Calculated properties

| crystal | space group | case | method | remark | result | experimental value |
|---|---|---|---|---|---|---|
| cubic Ni3Ti | Pm-3m | keeping the TiIr3 lattice | r2SCAN meta-GGA | - | mean distance to the nearest neighbour 2.728 Å; mean distance from the Ni site to its 12 nearest neighbours 2.728 Å | - |
| bcc molybdenum | - | [110] axis strained uniaxially by -0.5% | r2SCAN meta-GGA | - | volume 15.6 Å³/atom | unstrained Mo (Im-3m): volume = 15.57 Å³/atom (diffraction) |
| CoAlSi | P21/m | - | optB86b-vdW | - | density of states within about 0.2 eV of the Fermi level 0.496 states/eV per atom | - |
| monoclinic CoRu3 | C2/m | - | r2SCAN meta-GGA | - | volume 12.8 Å³/atom | - |
| BeAuVO4 | I-4 | on the lattice of BeAgVO4 | DFT-LDA | doubtful | mean electronic relative permittivity 6.694; long-wavelength refractive index (mean over directions) 2.587 | - |
| trigonal CaIrLa | P3m1 | keeping the SrLaIr lattice | r2SCAN meta-GGA | - | lowest optical phonon at the zone centre (negative if imaginary) 77.59 cm⁻¹; resistivity from phonons at 300 K (in the basal plane) 57.66 μΩ cm; resistivity from phonons at 300 K (along c) 49.76 μΩ cm; electron-phonon coupling constant λ 0.248; electrons' mean free path at 300 K 7.428 nm | - |
| orthorhombic AlGa2N4Sc | Pmm2 | [100] axis strained uniaxially by +2% | TPSS | - | calculated band gap 2.38 eV | - |
| rhombohedral AuH2Li | R-3m | - | PBEsol on HSE06 bands+SOC | doubtful | hole mobility at 300 K (mean over directions) 598.7 cm²/(V s); hole mobility at 300 K (in the basal plane) 831.1 cm²/(V s); hole mobility at 300 K (across the stress, on average) 831.1 cm²/(V s) | - |